DFT results

Compound & Space group & Case & Functional & Result & observed \\
\hline
ordered Ba$_{0.25}$Sr$_{0.75}$Te & #221 & - & PET-OMAD-S (machine-learned potential) & G$_{VRH}$ 19.33 GPa; isotropic Young's modulus in the Voigt–Reuss–Hill (VRH) scheme 48.75 GPa; largest normal-mode wavenumber at the simulation cell's Brillouin-zone center 131.5 cm⁻¹; ΔE$_{mix}$ vs. Fm$\bar{3}$m BaTe and Fm$\bar{3}$m SrTe 17.99 meV/atom; Poisson's ratio from the Hill-averaged bulk and shear moduli 0.261; polycrystalline longitudinal elastic wave velocity v$_{l}$ 3.450 km s⁻¹ & - \\
ordered Hf$_{0.5}$Zr$_{0.5}$N & #123 & - & PET-OMAD-S (machine-learned potential) & G$_{VRH}$ 145.6 GPa; isotropic Young's modulus in the Voigt–Reuss–Hill (VRH) scheme 366.9 GPa; largest normal-mode wavenumber at the simulation cell's Brillouin-zone center 524.6 cm⁻¹; ΔE$_{mix}$ vs. Fm$\bar{3}$m ZrN and Fm$\bar{3}$m HfN -0.834 meV/atom; Poisson's ratio from the Hill-averaged bulk and shear moduli 0.260; polycrystalline longitudinal elastic wave velocity v$_{l}$ 6.483 km s⁻¹ & - \\
Na$_{8}$S$_{3}$O & #221 & - & DFT (PBEsol) & G$_{VRH}$ 17.79 GPa; isotropic Young's modulus in the Voigt–Reuss–Hill (VRH) scheme 45.00 GPa; largest normal-mode wavenumber at the simulation cell's Brillouin-zone center 268.9 cm⁻¹; ΔE$_{mix}$ vs. Fm$\bar{3}$m Na$_{2}$O and Fm$\bar{3}$m Na$_{2}$S 45.58 meV/atom; Poisson's ratio from the Hill-averaged bulk and shear moduli 0.265; polycrystalline longitudinal elastic wave velocity v$_{l}$ 5.298 km s⁻¹ & - \\
AlB2-type VB2 & P6/mmm & - & PET-OMAD-S (machine-learned potential) & G$_{VRH}$ 234.1 GPa; isotropic Young's modulus in the Voigt–Reuss–Hill (VRH) scheme 550.4 GPa; single-crystal elastic constant C11 648.9 GPa; single-crystal elastic constant C12 128.0 GPa; single-crystal elastic constant C13 139.2 GPa; single-crystal elastic constant C33 461.9 GPa & Young's modulus 510 GPa \\
ordered Cd$_{0.5}$Zn$_{0.5}$Te & #156 & - & PET-OMAD-S (machine-learned potential) & G$_{VRH}$ 17.26 GPa; isotropic Young's modulus in the Voigt–Reuss–Hill (VRH) scheme 45.66 GPa; single-crystal elastic constant C11 64.52 GPa; single-crystal elastic constant C12 33.59 GPa; single-crystal elastic constant C13 26.45 GPa; single-crystal elastic constant C33 85.59 GPa & - \\
cubic GaSb & - & - & DFT (PBEsol) & G$_{VRH}$ 30.86 GPa; isotropic Young's modulus in the Voigt–Reuss–Hill (VRH) scheme 77.27 GPa; single-crystal elastic constant C11 81.15 GPa; single-crystal elastic constant C12 37.22 GPa; single-crystal elastic constant C44 38.76 GPa; Poisson's ratio from the Hill-averaged bulk and shear moduli 0.252 & shear modulus 34.2 GPa (isotropic average of measured elastic constants), Young's modulus 88 GPa (zincblende, isotropic polycrystal average), C11 88.39 GPa (single crystal, 298 K), C12 40.23 GPa (cubic), C44 43.16 GPa (single crystal, 298 K), Poisson's ratio 0.248 (isotropic average of measured elastic constants) \\
MgSc3B8 & P6/mmm & - & PET-OMAD-S (machine-learned potential) & G$_{VRH}$ 168.7 GPa; isotropic Young's modulus in the Voigt–Reuss–Hill (VRH) scheme 379.3 GPa; single-crystal elastic constant C11 458.6 GPa; single-crystal elastic constant C12 54.14 GPa; single-crystal elastic constant C13 44.37 GPa; single-crystal elastic constant C33 330.7 GPa & - \\
B2 GaRh & - & - & PET-OMAD-S (machine-learned potential) & G$_{VRH}$ 62.34 GPa; isotropic Young's modulus in the Voigt–Reuss–Hill (VRH) scheme 168.4 GPa; single-crystal elastic constant C11 241.1 GPa; single-crystal elastic constant C12 161.4 GPa; single-crystal elastic constant C44 84.15 GPa; Poisson's ratio from the Hill-averaged bulk and shear moduli 0.351 & - \\
wurtzite BP & - & - & PET-OMAD-S (machine-learned potential) & G$_{VRH}$ 137.6 GPa; isotropic Young's modulus in the Voigt–Reuss–Hill (VRH) scheme 321.8 GPa; E − E$_{ZB}$ 14.22 meV/atom; Poisson's ratio from the Hill-averaged bulk and shear moduli 0.170; empirical-model Hv 20.77 GPa; polycrystalline longitudinal elastic wave velocity v$_{l}$ 10.73 km s⁻¹ & BP (F-43m): shear modulus 136 GPa, Young's modulus 362 GPa (polycrystal, nanoindentation), Poisson's ratio 0.19; BP (sphalerite, F-43m): microindentation hardness 37 GPa (low-temperature form) \\
AlTi$_{3}$ & #194 & at 1.5 GPa & DFT (PBEsol) & G$_{VRH}$ 62.05 GPa; isotropic Young's modulus in the Voigt–Reuss–Hill (VRH) scheme 160.1 GPa; single-crystal elastic constant C11 204.4 GPa; single-crystal elastic constant C12 97.62 GPa; single-crystal elastic constant C13 72.51 GPa; single-crystal elastic constant C33 253.6 GPa & AlTi3 (P63/mmc) at ambient pressure: shear modulus 59 GPa, C11 183.2 GPa (single crystal, rectangular parallelepiped resonance), C12 89 GPa (single crystal, rectangular parallelepiped resonance), C13 61.2 GPa, C33 218.7 GPa; AlTi3 (α2, P63/mmc) at ambient pressure: Young's modulus 145 GPa \\
rhombohedral C2 Mo1 Nb1 Zr1 & R3m, #160 & - & PET-OMat-S (machine-learned potential) & G$_{VRH}$ 105.1 GPa; isotropic Young's modulus in the Voigt–Reuss–Hill (VRH) scheme 269.6 GPa; single-crystal elastic constant C11 392.6 GPa; single-crystal elastic constant C12 101.2 GPa; single-crystal elastic constant C13 130.2 GPa; single-crystal elastic constant C33 352.4 GPa & - \\
ordered Rb$_{0.5}$K$_{0.5}$Cl & #123 & - & DFT (PBEsol) & G$_{VRH}$ 9.08 GPa; isotropic Young's modulus in the Voigt–Reuss–Hill (VRH) scheme 23.24 GPa; largest normal-mode wavenumber at the simulation cell's Brillouin-zone center 144.0 cm⁻¹; ΔE$_{mix}$ vs. Fm$\bar{3}$m KCl and Fm$\bar{3}$m RbCl 8.232 meV/atom; Poisson's ratio from the Hill-averaged bulk and shear moduli 0.280; polycrystalline longitudinal elastic wave velocity v$_{l}$ 3.470 km s⁻¹ & Rb0.5K0.5Cl (alloy, rock salt, Fm-3m): shear modulus 8.34 GPa (300 K, Hill average from single-crystal constants, resonance), Poisson's ratio 0.288 (300 K, Hill average from single-crystal constants, resonance), longitudinal speed of sound 3.393 km/s (300 K, Hill average from single-crystal constants, resonance) \\
delafossite InAgO$_{2}$ & #166 & +4.5% biaxial strain in the (0001) plane & DFT (PBEsol) & G$_{VRH}$ 29.60 GPa; isotropic Young's modulus in the Voigt–Reuss–Hill (VRH) scheme 80.70 GPa; single-crystal elastic constant C11 135.1 GPa; single-crystal elastic constant C12 52.94 GPa; single-crystal elastic constant C13 75.57 GPa & - \\
Cd2HgS3 & P3m1 & - & DFT (PBEsol) & G$_{VRH}$ 17.04 GPa; isotropic Young's modulus in the Voigt–Reuss–Hill (VRH) scheme 46.79 GPa; single-crystal elastic constant C11 90.39 GPa; single-crystal elastic constant C12 49.99 GPa; single-crystal elastic constant C13 44.09 GPa & - \\
cristobalite-like BPO$_{4}$ & - & - & DFT (PBEsol) & G$_{VRH}$ 59.67 GPa; isotropic Young's modulus in the Voigt–Reuss–Hill (VRH) scheme 132.5 GPa; single-crystal elastic constant C11 144.5 GPa; single-crystal elastic constant C12 -37.96 GPa; single-crystal elastic constant C13 43.68 GPa & - \\
half-Heusler IrTiSb & #216 & - & PET-OMAD-S (machine-learned potential) & G$_{VRH}$ 45.04 GPa; isotropic Young's modulus in the Voigt–Reuss–Hill (VRH) scheme 124.6 GPa; single-crystal elastic constant C11 228.4 GPa; single-crystal elastic constant C12 152.6 GPa; single-crystal elastic constant C44 50.53 GPa; Poisson's ratio from the Hill-averaged bulk and shear moduli 0.383 & - \\
L12 Pd$_{3}$Y & #221 & - & PET-OMAD-S (machine-learned potential) & G$_{VRH}$ 57.31 GPa; isotropic Young's modulus in the Voigt–Reuss–Hill (VRH) scheme 150.8 GPa; single-crystal elastic constant C11 193.0 GPa; single-crystal elastic constant C12 108.5 GPa; single-crystal elastic constant C44 70.30 GPa; Poisson's ratio from the Hill-averaged bulk and shear moduli 0.316 & - \\
AlIn$_{2}$P$_{2}$Sb & #156 & - & PET-OMAD-S (machine-learned potential) & G$_{VRH}$ 24.22 GPa; isotropic Young's modulus in the Voigt–Reuss–Hill (VRH) scheme 63.90 GPa; single-crystal elastic constant C11 91.36 GPa; single-crystal elastic constant C12 44.72 GPa; single-crystal elastic constant C13 35.53 GPa; single-crystal elastic constant C33 117.7 GPa & - \\
rock-salt LiF & - & - & DFT (PBEsol) & G$_{VRH}$ 53.76 GPa; isotropic Young's modulus in the Voigt–Reuss–Hill (VRH) scheme 130.0 GPa; single-crystal elastic constant C11 132.7 GPa; single-crystal elastic constant C12 45.37 GPa; single-crystal elastic constant C44 61.76 GPa & shear modulus 48.5 GPa, Young's modulus 91 GPa, C11 113.97 GPa (NaCl type, single crystal, 298 K), C12 47.67 GPa (NaCl type, single crystal, 298 K), C44 63 GPa (rock-salt, single crystal, 293 K) \\
c-BAs & - & - & DFT (PBEsol) & G$_{VRH}$ 128.0 GPa; isotropic Young's modulus in the Voigt–Reuss–Hill (VRH) scheme 294.7 GPa; single-crystal elastic constant C11 277.0 GPa; single-crystal elastic constant C12 72.86 GPa; single-crystal elastic constant C44 148.8 GPa; largest normal-mode wavenumber at the simulation cell's Brillouin-zone center 729.5 cm⁻¹ & shear modulus 128 GPa (zinc blende, single crystal, from measured elastic constants), Young's modulus 388 GPa (cubic, single crystal), C11 285 GPa (cubic, single crystal, 298 K), C12 79.5 GPa (cubic, single crystal, 298 K), C44 149 GPa (cubic, single crystal, 298 K) \\
ScZr$_{3}$N$_{4}$ & #221 & - & DFT (PBEsol) & G$_{VRH}$ 166.5 GPa; isotropic Young's modulus in the Voigt–Reuss–Hill (VRH) scheme 411.2 GPa; largest normal-mode wavenumber at the simulation cell's Brillouin-zone center 509.5 cm⁻¹; ΔE$_{mix}$ vs. Fm$\bar{3}$m ZrN and Fm$\bar{3}$m ScN -31.22 meV/atom; Poisson's ratio from the Hill-averaged bulk and shear moduli 0.235; polycrystalline longitudinal elastic wave velocity v$_{l}$ 8.481 km s⁻¹ & - \\
scheelite-type BaMoO4 & I41/a & - & DFT (PBEsol) & G$_{VRH}$ 25.20 GPa; isotropic Young's modulus in the Voigt–Reuss–Hill (VRH) scheme 66.77 GPa; single-crystal elastic constant C11 97.40 GPa; single-crystal elastic constant C12 57.61 GPa; single-crystal elastic constant C13 45.37 GPa & - \\
wurtzite InN & P63mc & - & DFT (PBEsol) & G$_{VRH}$ 53.77 GPa; isotropic Young's modulus in the Voigt–Reuss–Hill (VRH) scheme 142.5 GPa; single-crystal elastic constant C11 214.7 GPa; single-crystal elastic constant C12 107.1 GPa; single-crystal elastic constant C13 89.12 GPa; single-crystal elastic constant C33 222.3 GPa & C12 104 GPa (wurtzite, 300 K); InN (P63mc): C11 225 GPa (film, grazing-incidence inelastic x-ray scattering), C13 108 GPa (film, grazing-incidence inelastic x-ray scattering), C33 265 GPa (film, grazing-incidence inelastic x-ray scattering) \\
ZrHfCN & #156 & - & SevenNet-l3i5 (machine-learned potential) & G$_{VRH}$ 120.3 GPa; isotropic Young's modulus in the Voigt–Reuss–Hill (VRH) scheme 308.7 GPa; single-crystal elastic constant C11 410.6 GPa; single-crystal elastic constant C12 154.7 GPa; single-crystal elastic constant C13 134.9 GPa; single-crystal elastic constant C33 465.6 GPa & - \\